hexagonal C2GaNb4P(11-20) surface (space group P-6m2), 6.4 Å film by HSE06 -> calculated energy band gap 0.00 eV
cubic AlAuLiSc(110) surface (space group F-43m), 6.8 Å film by HSE06 -> calculated energy band gap 0.00 eV
MgTl2Cl4 (space group C2/m) by PBEsol -> calculated energy band gap 3.15 eV
pyrite-type zinc peroxide(110) surface, 8.6 Å film by PBEsol -> calculated energy band gap 1.36 eV [measured: ZnO2 (Pa-3): band gap = 4.5 eV (nanostructure, optical measurement)]
monoclinic Au6La(010) surface (space group C2/c), 7.8 Å film by HSE06 -> calculated energy band gap 0.00 eV
LaHCl2 (space group R3m), sheet, 3 layers by optB88-vdW -> calculated energy band gap 4.16 eV
Zr2TiGa2 (space group P4/mbm), (101) surface, 11.6 Å film by HSE06 -> calculated energy band gap 0.00 eV
cubic CHf2Rh6(111) surface (space group Fm-3m), 4.6 Å film by HSE12 -> calculated energy band gap 0.00 eV
tetragonal C2Si5Sn (space group P-42m) by r2SCAN -> calculated energy band gap 0.00 eV
WHfS4 (space group C2/m) by rSCAN -> calculated energy band gap 0.00 eV
trigonal FeO6RuSr (space group P312) by r2SCAN0 -> calculated energy band gap 2.83 eV
hexagonal PtSnY(10-10) surface (space group P-62m), 19.3 Å film by SOGGA -> calculated energy band gap 0.00 eV
monoclinic Al6Pd5 (space group C2/m) by HSE06 -> calculated energy band gap 0.00 eV
orthorhombic NbO8Sc2Ta (space group Immm) by HSE06 -> calculated energy band gap 3.79 eV
tetragonal InTi3(100) surface (space group I4/mmm), 4.0 Å film by r2SCAN -> calculated energy band gap 0.00 eV
rhombohedral lanthanum scandate (space group R-3c) by HSE06 -> calculated energy band gap 5.85 eV [measured: LaScO3 (Pnma): band gap = 6.0 eV (onset of optical conductivity)]
monoclinic AsClSe (space group C2/m), 2D sheet, 3 layers by HSE06+D3 -> calculated energy band gap 1.70 eV
NiAs-type magnesium selenide(11-20) surface, 11.5 Å film by HSE06 -> calculated energy band gap 3.09 eV [measured: bulk MgSe (zincblende, F-43m): band gap = 4.0 eV]
tetragonal MoO6Rh2(001) surface (space group P42/mnm), 9.0 Å film by HSE06 (remark: doubtful) -> calculated energy band gap 0.63 eV
tetragonal PtRhW(110) surface (space group I4mm), 5.8 Å film by PBEsol -> calculated energy band gap 0.00 eV
orthorhombic AsBi2Ga5InSb3 (space group Pmm2) by PBEsol -> calculated energy band gap 0.00 eV
orthorhombic AlCuInSc (space group Pmmm) by HSE06 -> calculated energy band gap 0.00 eV
orthorhombic CuSr2 (space group Pnma) by rev-vdW-DF2 -> calculated energy band gap 0.00 eV
trigonal BaIr2O6Sr (space group P3m1) by LDA -> calculated energy band gap 0.00 eV
monoclinic Au2Sn4Sr3 (space group C2/m) by HSE06 -> calculated energy band gap 0.00 eV
rhombohedral AlO6Sb2Sc (space group R3m) by HSE06 -> calculated energy band gap 4.44 eV
ZnInGa (space group C2/m), (001) surface, 11.9 Å film by HSE03+SOC -> calculated energy band gap 0.00 eV
monoclinic AuNaSe2 (space group P21/c) by vdW-DF3-opt2 -> calculated energy band gap 0.90 eV
tetragonal Pt4Rh(110) surface (space group I4/m), 4.4 Å film by r2SCAN -> calculated energy band gap 0.00 eV
tetragonal MgZr (space group P4/nmm) by vdW-DF3-opt1 -> calculated energy band gap 0.00 eV
tetragonal Ga2SeSi(110) surface (space group I-42d), 6.0 Å film by HSE06 -> calculated energy band gap 0.80 eV
tetragonal BaIn2Y(110) surface (space group P4/mmm), 13.8 Å film by r2SCAN -> calculated energy band gap 0.00 eV